DFT results

MgPbS₂ [Pmmn, orthorhombic], on the lattice of BaMgS2; DFT-PBEsol; calculated band gap 1.42 eV
MgZrTe2 [P63/mmc]; DFT (LDA); calculated band gap 0.24 eV
orthorhombic nickel germanide [Pnma, orthorhombic]; DFT-r2SCAN; calculated band gap 0.00 eV
WHfO₅ [Cm, monoclinic], on the lattice of TiWO5; DFT-HSE06; calculated band gap 1.88 eV
C28H32ZnO9 [C2]; DD-r2SCANH; calculated band gap 5.32 eV
CrLa₂MgO₆ [R-3, rhombohedral], -1.6% biaxial strain in the (0001) plane; PBEsol+DMFT; calculated band gap 0.00 eV
PdK₂Se₂ [Immm, orthorhombic]; r2SCAN0; calculated band gap 2.46 eV
CoZrSi [Pnma, orthorhombic], -1.2% biaxial strain in the (010) plane; DFT-HSE06; calculated band gap 0.00 eV
rhodplumsite (Pb₂Rh₃S₂); rVV10+SOC; calculated band gap 0.00 eV
Pd₂Co₂Fe₃Mn₃ [P4mm, tetragonal]; DFT-PBEsol; calculated band gap 0.00 eV
ordered HfS₀.₅Se₁.₅ [P3m1, trigonal], -1% biaxial strain in the (0001) plane; DFT-HSE06; calculated band gap 1.08 eV [expt.: unstrained HfS0.5Se1.5 (alloy, P-3m1): band gap 1.35 eV (300 K, optical absorption edge)]
Ir₆CrMo [P4/mmm, tetragonal]; MS-PBEl; calculated band gap 0.00 eV
Al₃B₂Sb₅ [I-4m2, tetragonal]; r2SCAN+D3(BJ); calculated band gap 0.40 eV
Ni₂Y₂CGe₂ [C2/m, monoclinic], at 16 GPa; DFT-r2SCAN; calculated band gap 0.00 eV
BiTlCuCs [R3m, rhombohedral]; MGGAC; calculated band gap 0.00 eV
Pd₄Mo [I4/mmm, tetragonal]; vdW-DF-cx; calculated band gap 0.00 eV